Benchmark for C17H15N5O2 (P1)

Volume: calculated: r2SCAN+rVV10 9.07 Å³/atom | experiment: 9.47 Å³/atom (120 K, diffraction)